Hf₂Ta₃C₅ (hafnium tantalum carbide) in R-3m (+0.5% uniaxial strain along [1-100]) was studied in GGA-PBEsol, where its lattice parameter along the a axis equals 3.199 Å, its lattice parameter c equals 39.02 Å, its density equals 13.87 g/cm3, its nearest-neighbor distance averaged over all atoms equals 2.245 Å, its d_min(C–first shell) equals 2.228 Å and its maximum first-shell bond length around carbon equals 2.304 Å.

Experimentally, unstrained Se (P3121) has a = 4.366, c = 4.954 Å (powder, X-ray diffraction reference card). Experimentally, unstrained Se (hexagonal, P3121) has a density of 4.8 g/cm³ (300 K). trigonal Se in P3₂21 (+1.6% biaxial strain in the (0001) plane) was studied in PBE+D3(BJ), where its lattice parameter along the a axis equals 4.123 Å, its lattice parameter c equals 5.088 Å, its density equals 5.253 g/cm3, its nearest-neighbor distance averaged over all atoms equals 2.434 Å, its d_min(Se–first shell) equals 2.434 Å and its maximum first-shell bond length around selenium equals 2.434 Å.

La₂ZnVO₆ (lanthanum zinc vanadium oxide) in R-3 was studied in PBE+U, where its lattice parameter along the a axis equals 5.679 Å and its lattice parameter c equals 13.38 Å.

In experiments on CoSi (P213), a = 4.444 Å (B20) and the density is 6.582 g/cm³ (X-ray). epsilon-CoSi was studied in GGA-PBE, where its lattice parameter along the a axis equals 4.441 Å, its density equals 6.599 g/cm3 and its nearest-neighbor distance averaged over all atoms equals 2.323 Å.

LuAgSSe in I4₁md was studied in r²SCAN, where its lattice parameter along the a axis equals 5.458 Å, its lattice parameter c equals 11.99 Å, its density equals 7.326 g/cm3 and its nearest-neighbor distance averaged over all atoms equals 2.700 Å.

Within GGA-PBEsol, RbFePBr in Cc (+3% uniaxial strain along [001]) (remark: doubtful) is found to have a lattice parameter along the a axis of 7.237 Å, a b of 11.75 Å, a lattice parameter c of 5.395 Å, a density of 3.932 g/cm3, a nearest-neighbor distance averaged over all atoms of 2.491 Å and a d_min(Rb–first shell) of 3.409 Å.

Within GGA-PBEsol, ordered GaAs₀.₈Sb₀.₂ in Imm2 (+1% biaxial strain in the (010) plane) is found to have a lattice parameter along the a axis of 4.114 Å, a b of 20.24 Å, a lattice parameter c of 5.797 Å, a density of 5.298 g/cm3, a nearest-neighbor distance averaged over all atoms of 2.475 Å and a d_min(As–first shell) of 2.456 Å.

Cr₈Ni₁₂B₆Sn₃ in Fm-3m was studied in GGA-PBE, where its lattice parameter along the a axis equals 10.83 Å.

Within GGA-PBEsol, HgZnSnS4 in I-4 is found to have a lattice parameter along the a axis of 5.588 Å, a lattice parameter c of 10.64 Å, a density of 5.126 g/cm3, a nearest-neighbor distance averaged over all atoms of 2.372 Å, a d_min(Sn–first shell) of 2.418 Å and a maximum first-shell bond length around tin of 2.418 Å.

When unstrained AlCu (η, C2/m) is measured, the density is 5.31 g/cm³. Within DFT-LDA, η2-AlCu in C2/m (-2.4% biaxial strain in the (001) plane) is found to have a lattice parameter along the a axis of 11.56 Å, a b of 3.926 Å, a lattice parameter c of 6.838 Å, a density of 5.815 g/cm3, a nearest-neighbor distance averaged over all atoms of 2.399 Å and a d_min(Al–first shell) of 2.342 Å.

MoVTe₂Se₂ in P3m1 (+1% biaxial strain in the (0001) plane) was studied in rev-vdW-DF2, where its lattice parameter along the a axis equals 3.469 Å, its lattice parameter c equals 13.21 Å, its density equals 6.756 g/cm3, its nearest-neighbor distance averaged over all atoms equals 2.593 Å, its d_min(Mo–first shell) equals 2.563 Å and its maximum first-shell bond length around molybdenum equals 2.731 Å.

Ga₂AlP₂As in P3m1 (-3.6% biaxial strain in the (0001) plane) was studied in GGA-PBE, where its lattice parameter along the a axis equals 3.805 Å, its lattice parameter c equals 19.67 Å, its density equals 4.083 g/cm3, its nearest-neighbor distance averaged over all atoms equals 2.361 Å, its d_min(Al–first shell) equals 2.350 Å and its maximum first-shell bond length around aluminum equals 2.468 Å.